DFT results

Within r2SCAN shifted to the HSE06 gap, SrCuAs [I41md] is found to have a n(0) of 3.37, a high-frequency dielectric constant of 11.3, a refractive index at 589 nm of 4.52, a birefringence in the long-wavelength limit of 0.412, an optical anisotropy Δn (589 nm) of 1.540 and a threshold energy for direct absorption of 1 per micrometer of 0.89 eV. monoclinic Rb₂LiTiBr₆ [C2/m] was studied in r2SCAN+U+rVV10 shifted to the HSE06 gap, where its n(0) equals 1.84, its high-frequency dielectric constant equals 3.40, its refractive index at 589 nm equals 1.90, its birefringence in the long-wavelength limit equals 0.032, its optical anisotropy Δn (589 nm) equals 0.046 and its threshold energy for direct absorption of 1 per micrometer equals 2.67 eV. orthorhombic CeCmZr₂O₇ [Imma] was studied in r2SCAN+U shifted to the HSE06 gap, where its n(0) equals 2.04, its high-frequency dielectric constant equals 4.18, its refractive index at 589 nm equals 2.08, its birefringence in the long-wavelength limit equals 0.005, its optical anisotropy Δn (589 nm) equals 0.008 and its Abbe's number equals 37. LuH2Br [R-3m] was studied in r2SCAN+rVV10 shifted to the HSE06 gap, where its n(0) equals 2.29, its high-frequency dielectric constant equals 5.26, its refractive index at 589 nm equals 2.44, its birefringence in the long-wavelength limit equals 0.145, its optical anisotropy Δn (589 nm) equals 0.242 and its threshold energy for direct absorption of 1 per micrometer equals 2.74 eV. cubic CrSbSe [P2₁3] was studied in r2SCAN shifted to the HSE06 gap, where its n(0) equals 3.90, its high-frequency dielectric constant equals 15.2, its refractive index at 589 nm equals 4.88, its threshold energy for direct absorption of 1 per micrometer equals 1.42 eV, its calculated offset of the absorption onset above the band gap equals 0.46 eV and its threshold energy for direct absorption of 10 per micrometer equals 1.76 eV. Within r2SCAN shifted to the HSE06 gap with spin–orbit coupling, trigonal TlAgThCl₆ [P3̄1c] is found to have a n(0) of 1.79, a high-frequency dielectric constant of 3.21, a refractive index at 589 nm of 1.83, a birefringence in the long-wavelength limit of 0.002, an optical anisotropy Δn (589 nm) of 0.002 and an Abbe's number of 33. tetragonal LiBaNb₂O₆F [I4̄m2] was studied in r2SCAN shifted to the HSE06 gap, where its n(0) equals 1.97, its high-frequency dielectric constant equals 3.88, its refractive index at 589 nm equals 2.02, its birefringence in the long-wavelength limit equals 0.021, its optical anisotropy Δn (589 nm) equals 0.042 and its Abbe's number equals 27. Within r2SCAN shifted to the HSE06 gap, TlC3H2Se [P-1] is found to have a n(0) of 2.46, a high-frequency dielectric constant of 6.07, a refractive index at 589 nm of 2.82, a birefringence in the long-wavelength limit of 0.132, an optical anisotropy Δn (589 nm) of 0.177 and a threshold energy for direct absorption of 1 per micrometer of 2.31 eV. monoclinic Tl₂Cu₂ZrSe₄ [C2/m] was studied in r2SCAN shifted to the HSE06 gap, where its n(0) equals 3.34, its high-frequency dielectric constant equals 11.1, its refractive index at 589 nm equals 4.54, its birefringence in the long-wavelength limit equals 0.359, its optical anisotropy Δn (589 nm) equals 1.834 and its threshold energy for direct absorption of 1 per micrometer equals 0.79 eV. monoclinic AgZrGe₂O₇ [C2] was studied in r2SCAN shifted to the HSE06 gap, where its n(0) equals 2.06, its high-frequency dielectric constant equals 4.24, its refractive index at 589 nm equals 2.62, its birefringence in the long-wavelength limit equals 0.251, its optical anisotropy Δn (589 nm) equals 0.627 and its threshold energy for direct absorption of 1 per micrometer equals 2.21 eV. tetragonal ordered Sr₀.₅Ca₀.₅TcO₄ [I4̄] was studied in r2SCAN shifted to the HSE06 gap, where its n(0) equals 2.13, its high-frequency dielectric constant equals 4.52, its refractive index at 589 nm equals 2.33, its birefringence in the long-wavelength limit equals 0.079, its optical anisotropy Δn (589 nm) equals 0.030 and its threshold energy for direct absorption of 1 per micrometer equals 1.89 eV. tetragonal La₂OsO₅ [I4/m] was studied in r2SCAN shifted to the HSE06 gap, where its n(0) equals 2.31, its high-frequency dielectric constant equals 5.33, its refractive index at 589 nm equals 2.53, its birefringence in the long-wavelength limit equals 0.226, its optical anisotropy Δn (589 nm) equals 0.492 and its threshold energy for direct absorption of 1 per micrometer equals 2.07 eV. Within r2SCAN+rVV10 shifted to the HSE06 gap, orthorhombic RbHTe [Amm2] is found to have a n(0) of 2.16, a high-frequency dielectric constant of 4.67, a refractive index at 589 nm of 2.43, a birefringence in the long-wavelength limit of 0.785, an optical anisotropy Δn (589 nm) of 1.272 and a threshold energy for direct absorption of 1 per micrometer of 2.91 eV. rhombohedral LiAgPa₂S₆ [R3] was studied in r2SCAN shifted to the HSE06 gap, where its n(0) equals 2.82, its high-frequency dielectric constant equals 7.96, its refractive index at 589 nm equals 3.69, its birefringence in the long-wavelength limit equals 0.078, its optical anisotropy Δn (589 nm) equals 0.155 and its threshold energy for direct absorption of 1 per micrometer equals 2.17 eV. monoclinic AgCu₄(PO₄)₃ [C2/c] was studied in r2SCAN shifted to the HSE06 gap, where its n(0) equals 1.89, its high-frequency dielectric constant equals 3.57, its refractive index at 589 nm equals 1.96, its birefringence in the long-wavelength limit equals 0.245, its optical anisotropy Δn (589 nm) equals 0.309 and its Abbe's number equals 13. BaCa6V4O17 [R-3m] was studied in r2SCAN shifted to the HSE06 gap, where its n(0) equals 1.93, its high-frequency dielectric constant equals 3.74, its refractive index at 589 nm equals 1.98, its birefringence in the long-wavelength limit equals 0.046, its optical anisotropy Δn (589 nm) equals 0.055 and its Abbe's number equals 27. Within r2SCAN shifted to the HSE06 gap, wurtzite GaP is found to have a n(0) of 2.95, a high-frequency dielectric constant of 8.72, a refractive index at 589 nm of 3.21, a birefringence in the long-wavelength limit of 0.049, an optical anisotropy Δn (589 nm) of 0.066 and a threshold energy for direct absorption of 1 per micrometer of 2.90 eV. Measurements on GaP (F-43m) find a refractive index of 3.02 and an electronic permittivity of 9.04 (300 K). C7H10CuF6NS2 [C2/c] was studied in r2SCAN+rVV10 shifted to the HSE06 gap, where its n(0) equals 1.77, its high-frequency dielectric constant equals 3.15, its refractive index at 589 nm equals 1.84, its birefringence in the long-wavelength limit equals 0.370, its optical anisotropy Δn (589 nm) equals 0.469 and its Abbe's number equals 13. Within r2SCAN+U shifted to the HSE06 gap, orthorhombic CeGdAl₂O₆ [Imm2] is found to have a n(0) of 1.96, a high-frequency dielectric constant of 3.83, a refractive index at 589 nm of 1.98, a birefringence in the long-wavelength limit of 0.033, an optical anisotropy Δn (589 nm) of 0.034 and an Abbe's number of 53. Within r2SCAN+rVV10 shifted to the HSE06 gap, SiAsH [Pm] is found to have a n(0) of 2.71, a high-frequency dielectric constant of 7.37, a refractive index at 589 nm of 2.92, a birefringence in the long-wavelength limit of 0.372, an optical anisotropy Δn (589 nm) of 0.446 and a threshold energy for direct absorption of 1 per micrometer of 2.86 eV. Within r2SCAN shifted to the HSE06 gap, triclinic Hg₂P₂O₇·2H₂O [P1̄] is found to have a n(0) of 1.74, a high-frequency dielectric constant of 3.01, a refractive index at 589 nm of 1.76, a birefringence in the long-wavelength limit of 0.043, an optical anisotropy Δn (589 nm) of 0.047 and an Abbe's number of 39. orthorhombic Rb₂SeO₄ [Pnma] was studied in r2SCAN shifted to the HSE06 gap, where its n(0) equals 1.60, its high-frequency dielectric constant equals 2.57, its refractive index at 589 nm equals 1.62, its birefringence in the long-wavelength limit equals 0.011, its optical anisotropy Δn (589 nm) equals 0.011 and its Abbe's number equals 61. Experiment gives Rb2SeO4 (Pnma) a refractive index of 1.5537 (at 589 nm, middle principal value, 298 K). Within r2SCAN shifted to the HSE06 gap, rhombohedral Cs₂NpTa₃O₁₂ [R3̄m] is found to have a n(0) of 2.08, a high-frequency dielectric constant of 4.31, a refractive index at 589 nm of 2.16, a birefringence in the long-wavelength limit of 0.006, an optical anisotropy Δn (589 nm) of 0.005 and a threshold energy for direct absorption of 1 per micrometer of 3.29 eV. Within r2SCAN shifted to the HSE06 gap, triclinic Ac₃PdO₆ [P1̄] is found to have a n(0) of 2.52, a high-frequency dielectric constant of 6.37, a refractive index at 589 nm of 2.38, a birefringence in the long-wavelength limit of 0.751, an optical anisotropy Δn (589 nm) of 1.134 and a threshold energy for direct absorption of 1 per micrometer of 1.39 eV.